Simulation summary

r2SCAN+rVV10 run on V2O5 (C2) finished: volume = 13 Å^3/atom; vs measured: V2O5 (Pmmn): volume 12.65 Å³/atom (diffraction)
r²SCAN run on AgAlO2 (P31m) finished: bulk modulus K = 74 GPa
r2SCAN+rVV10 run on Bi2CuInO6 (P2/c) finished: formation energy from the elements = -1.3 eV per atom
r²SCAN run on CaAlC2 (R-3m) finished: formation energy from the elements = -0.2 eV per atom